First-principles data

Calculations on Ni₁₂Mn₃Sb (Im3̄m, cubic) with r²SCAN yield an energy of formation of -0.17 eV per atom.

Calculations on In₂CdCu₂Se₅ (Cm, monoclinic) with the study of doping limits (r2SCAN+rVV10, against HSE06's band edges) yield a n-type doping limit below the conduction-band bottom of -0.129 eV and a p-type doping limit above the valence-band top of 0.04 eV.

With r²SCAN, we obtain for Heusler InPd₂Lu a net moment of 0.00 μB per atom.

Calculations on AlCuTeS (I2₁2₁2₁, orthorhombic) with DD-r2SCANH with spin-orbit coupling yield an excess of the least direct gap over the band gap by DD-r2SCANH of 0.00 eV.

Calculations on Ni₃Na₂O₅ (C2/m, monoclinic) with r2SCAN+U+rVV10 (remark: the magnetic order is undecided) yield a largest atomic moment of 1.43 μB, a magnetisation of 0.00 T, a size of the spin polarisation at Fermi level of 0.00 % and a lead of parallel spins over the best other order of -34 meV per magnetic atom.

With r²SCAN, we obtain for Cu₃₂Ba₁₅GeO₃₂ (I4̄m2, tetragonal) a net moment of 0.00 μB per atom.

With r2SCAN0, we obtain for NiHg₇Rb₁₆F₃₂ (Pmmm, orthorhombic) (remark: the magnetic order is undecided) a net moment of 0.04 μB per atom.

With r2SCAN+rVV10, we obtain for CrTeSe₄ (P2/c, monoclinic) (remark: the magnetic order is undecided) a largest atomic moment of 2.72 μB, a magnetisation of 0.00 T, a size of the spin polarisation at Fermi level of 0.00 % and a lead of parallel spins over the best other order of -4 meV per magnetic atom.

Calculations on UFeB4 (Pbam) with r2SCAN+rVV10 yield a volume of 9.5 Å³ per atom.

Calculations on InBiTe₃ (P2₁/m, monoclinic) with r2SCAN+rVV10 yield a theoretical least direct gap of 0.45 eV.

Calculations on antiperovskite InSc₃N with r²SCAN yield a volume of 17.7 Å³ per atom. Measurements on InSc3N (Pm-3m) find a volume of 17.60 Å³/atom (diffraction).

Calculations on smirnite (Bi₂O₅Te) (scheme: MBD-FI, parts: layers) with HSE06+MBD-FI (on r2SCAN+rVV10's structures) yield an exfoliation energy in HSE06+MBD-FI of 27.35 meV/Å².

Calculations on AlSc₃O (Pm3̄m, cubic) with r²SCAN yield an energy of formation of -1.56 eV per atom.

Calculations on LuAl₇Si₁₆O₄₈ (P1, triclinic) with r2SCAN+rVV10 yield a net moment of 0.00 μB per atom.

Calculations on PtTaTe₅ (Cmcm, orthorhombic) with r2SCAN+D4 yield a shear modulus of 18 GPa and a Young's modulus of 46 GPa.

With r²SCAN, we obtain for Fe3Ir5 (Cmmm) an elongation of the equilibrium shape of 1, a flatness of the equilibrium shape of 1.02, a mean surface energy of the equilibrium shape of 2.47 J/m², a formation energy of a 5 nm particle of 0.154 eV per atom and a sphericity of the equilibrium shape of 0.93.